compound & space group & theory & remark & DOS within ~0.2 eV of EF [states/eV per atom] & spin polarization around the Fermi energy [%] & largest local magnetic moment (spin contribution) [μ_B] & lab value \\
\hline
orthorhombic FeScO₃ & Amm2, orthorhombic & BLYP & not the ground state & 0.337 & -40.02 & 3.760 & FeScO3 (R3c): ordered moment = 3.71 μB (for Fe, roughly, at 5 K) \\